Calculated properties

| crystal | space group | case | theory | remark | result | measured |
|---|---|---|---|---|---|---|
| Ti6NiAl | Pm-3 | - | LDA | - | V/N 14.7 A^3/atom | - |
| VCu3 | Pm-3m | on the lattice of VIr3 | PBEsol+SOC | - | D(E) averaged from about 0.2 eV below to about 0.2 eV above EF 0.647 states/eV per atom; largest atomic spin magnetic moment 2.192 Bohr magnetons; largest orbital moment magnitude on any atom 0.016 Bohr magnetons | - |
| MnCo4Ni | P2/m | - | SevenNet-0 (machine-learned potential) | - | lowest Γ-point phonon frequency excluding acoustic modes (imaginary reported as negative) 95.06 cm-1 | - |
| C7Br9N | Fdd2 | - | r2SCAN+D4 | - | V/N 23.7 A^3/atom | - |
| Mn4FePtPd4 | P4mm | - | r²SCAN | not the ground state | magnetic moment per atom 2.13 μB per atom | - |
| rhombohedral potassium niobate | - | - | WC | - | V/N 12.8 A^3/atom | KNbO3 (P4mm): volume 12.98 Å³/atom (diffraction) |
| Ba2TlVO6 | R-3 | lattice fixed to that of Ba2TlNbO6 | PET-OMAD-S (machine-learned potential) | - | single-crystal elastic constant C44 38.29 GPa; Poisson's ratio (Voigt–Reuss–Hill average) 0.331; polycrystalline longitudinal sound velocity 4.384 km/s; transverse acoustic velocity vT in polycrystalline form 2.206 km/s; Debye temperature derived from elastic moduli 300.0 K | - |
| Fe3Pt2PdNi6 | Pmm2 | - | LDA | doubtful: it includes the strain energy of another functional's geometry | ΔHf -0.08 eV/atom | - |
| CdCu3S3Se | Pmm2 | - | TASK | - | D(E) averaged from about 0.2 eV below to about 0.2 eV above EF 0.722 states/eV per atom | - |
| silver(II) fluoride (AgF2) | Cmce | - | r2SCAN+D3(BJ)+SOC | doubtful: a missing or small moment may come from starting with too little spin, or none | D(E) averaged from about 0.2 eV below to about 0.2 eV above EF 0.536 states/eV per atom | - |
| TaPt6Ge | P4/mmm | - | HSE06 | - | ΔHf -0.59 eV/atom | - |
| germanium carbide (GeC) | P63/mmc | -1.2% [0001] uniaxial strain | LDA | - | lowest Γ-point phonon frequency excluding acoustic modes (imaginary reported as negative) 27.39 cm-1 | - |
| CoAg7 | I4/mmm | - | MACE-MPA-0 (machine-learned potential) | - | ΔHf 0.18 eV/atom | - |
| TaMo2B2 | P4/mbm | +0.8% biaxial strain parallel to (001) | r²SCAN | - | calculated band gap 0.00 eV | - |
| Ta2AlWN2 | P21/m | - | PBEsol | - | V/N 12.2 A^3/atom | - |
| FeZn6 | Fm-3m | +2% biaxial strain parallel to (111) | EV93 | - | magnetic moment per atom 0.19 μB per atom | - |
| CSi4 | I41/amd | - | GFN1-xTB (tight binding) | - | V/N 17.1 A^3/atom | - |
| Ti3Te2Se | R32 | - | PET-OMat-S (machine-learned potential) | without LO-TO splitting | top zone-centre optical mode 273 cm-1 | - |
| Co2AgNi | P4/mmm | - | PBEsol+SOC | - | D(E) averaged from about 0.2 eV below to about 0.2 eV above EF 1.412 states/eV per atom; largest atomic spin magnetic moment 1.722 Bohr magnetons; largest orbital moment magnitude on any atom 0.103 Bohr magnetons | - |
| C4H8N10O8 | P-1 | +1.5% biaxial strain parallel to (001) | r²SCAN | doubtful | electron effective mass 5.19 m_e | - |
| CoPt5Si3 | I-4m2 | - | r²SCAN | - | single-crystal elastic constant C33 395.8 GPa; single-crystal elastic constant C44 64.47 GPa; Poisson's ratio (Voigt–Reuss–Hill average) 0.332; polycrystalline longitudinal sound velocity 4.965 km/s; transverse acoustic velocity vT in polycrystalline form 2.492 km/s; Debye temperature derived from elastic moduli 339.1 K | - |
| Nb4VRh5 | P4/mmm | -1.5% biaxial strain parallel to (001) | r²SCAN | doubtful | strain energy per atom 8.182 meV atom⁻¹ | - |
| CeNiAl2 | Cmcm | - | optB86b-vdW+U+SOC | - | magnetic moment per atom 0.13 μB per atom | - |
| Ba2SrTi3O9 | Amm2 | -4.5% (010) biaxial strain, out-of-plane dimension fixed | r²SCAN | - | calculated band gap 2.28 eV | - |